Computed values

When AlAs8Ga7 [No. 216] is calculated with hybrid DFT (HSE06), the volume per atom is 22.9 A^3/atom.

When AlGeHSr [No. 156] is calculated with DFT (r2SCAN), the mass density is 4.03 g/cm^3, the formation energy with respect to competing phases is -61 meV/atom and the cohesion energy is 3.52 eV atom⁻¹.

When Na4O5Te [No. 2] is calculated with r2SCAN+rVV10, the net magnetic moment μ is 0.00 μB/atom.

When BeCd4S5 [No. 82] is calculated with a hybrid's calculation of manganese's light (HSE06 ΔSCF on r2SCAN+U's structure, scaled to measurement), the Mn²⁺ emission energy is 2.132 eV.

When lithium niobite (LiNbO2) is calculated with hybrid DFT (HSE06), the calculated direct band gap is 2.41 eV and the calculated Eg (with SOC) is 2.34 eV.

We ran DFT (r2SCAN) on the (210) surface of NaAu2Zn9 [I41/amd] and found that its surface formation energy is 0.81 J/m^2.

We ran DFT (r2SCAN) on rock-salt magnesium telluride and found that its calculated bandgap is 0.95 eV. In the lab, MgTe (phase not stated) shows a band gap of 3.49 eV.

When Ag3S4Sb [No. 121] is calculated with the study of doping limits (r2SCAN, against HSE06's band edges), the VBM-referenced Fermi energy at the hole-doping limit is 0.11 eV.

When Bi2K2SY2 [No. 139] is calculated with r2SCAN+rVV10, the calculated bandgap is 0.00 eV.

When a (10-14)-oriented surface of AlPd6 [No. 166] is calculated with r2SCAN+rVV10, the work function is 4.88 eV.

We ran DFT (r2SCAN) on a (41-50)-oriented surface of Rh3Ti4 [No. 148] and found that its surface formation energy is 2.05 J/m^2.

We ran DFT (r2SCAN) on Li5Nb6NiO18 [No. 143] and found that its formation energy from the elements is -2.67 eV atom⁻¹.

We ran hybrid DFT (HSE06) on La8OsV7O32 [P1] (remark: the magnetic order is undecided) and found that its net magnetic moment μ is 0.02 μB/atom.

When GaAl2N3 [Cmc21] is calculated with DFT (r2SCAN), the mass density is 4.28 g/cm^3, the formation energy with respect to competing phases is 1 meV/atom and the cohesion energy is 5.36 eV atom⁻¹.

We ran DFT (r2SCAN) on interstitial Ni in WCo7 [P-6m2] and found that its total magnetic moment of the cell with one extra Ni atom relative to the pristine cell is 9.09 Bohr magnetons.

When MnNi6Al [P4/mmm] is calculated with r2SCAN with the RPA's correction, the mean formation energy of a set of vacancies (RPA-corrected) is 1.63 eV.

When copper(I) hexafluoroantimonate [No. 225] is calculated with hybrid DFT (HSE06), the formation energy from the elements is -2.11 eV atom⁻¹.

When GeMn6Si [No. 12] is calculated with DFT (r2SCAN), the shear modulus G is 60 GPa and the elastic modulus is 137 GPa.

We ran r2SCAN+rVV10 on K2Se4Zn3 [No. 72] and found that its compression modulus is 30 GPa.

We ran DFT (r2SCAN) on AgCa2Ga7 [No. 115] and found that its mass density is 5.67 g/cm^3, its formation energy with respect to competing phases is -3 meV/atom, its cohesion energy is 3.11 eV atom⁻¹ and its total DOS at the Fermi energy is 0.23 per eV per atom.

We ran hybrid DFT (HSE06) on Ba3N4O9Si6 [No. 143] and found that its calculated bandgap is 6.01 eV.

When BiNSr3 [No. 221] is calculated with r2SCANh, the calculated direct band gap is 1.07 eV, the calculated Eg (with SOC) is 0.80 eV, the mass density is 5.67 g/cm^3 and the formation energy with respect to competing phases is -172 meV/atom. In experiments on BiNSr3 (Pm-3m), the optical gap is 0.89 eV (at an unstated temperature, by diffuse reflectance, on a powder) and the band gap is 0.89 eV (powder, diffuse reflectance).

We ran r2SCAN+rVV10 on K4Se8Sn3 [No. 68] and found that its net magnetic moment μ is 0.00 μB/atom.

We ran RPBE on a (110)-oriented surface of inverse perovskite Ca3OSn and found that its RPBE-calculated oxygen adsorption energy ΔE_O* is -1.45 eV.

When K2TeO4 [I4/mmm] is calculated with r2SCAN, harmonic, the r2SCAN frequency of the lowest optical mode at Γ (negative values denote imaginary frequencies) is 137 1/cm, the largest vibrational wavenumber at the Brillouin-zone centre (r2SCAN, LO shift omitted) is 728 1/cm, the lowest cell-doubling phonon frequency (r2SCAN, negative if imaginary) is -57 1/cm, the r²SCAN minimum phonon frequency (negative if imaginary, otherwise set to 0) is -57 1/cm and the maximum phonon frequency (r2SCAN) is 795 1/cm.

When PtRu2U [No. 123] is calculated with DFT (r2SCAN), the calculated bandgap is 0.00 eV.

We ran DFT (r2SCAN) on AgCu4Sr [No. 65] and found that its volume per atom is 16.8 A^3/atom.

When pyrochlore-type indium disilicate is calculated with G0W0 from r2SCAN (with r2SCAN's spin-orbit coupling added), the calculated spin-orbit-corrected G0W0 minimum direct gap is 4.87 eV and the calculated Eg,dir − Eg (G0W0+SOC) is 0.52 eV.

When the (010) surface of Y5Ir2In4 [Pbam] is calculated with RPBE, the RPBE-calculated carbon adsorption energy ΔE_C* is 1.216 eV, the CH3 adsorption energy (RPBE) is -0.25 eV and the RPBE adsorption energy of C relative to that of CH3 is 1.47 eV.

We ran DFT (r2SCAN) on AlLi2Mg6 [No. 69] and found that its volume per atom is 20.4 A^3/atom.

When MgO48Ru15Y16 [No. 2] is calculated with DFT (r2SCAN), the volume per atom is 11.4 A^3/atom.

We ran DFT (r2SCAN) on N2OZr6 [No. 136] and found that its formation energy from the elements is -1.57 eV atom⁻¹.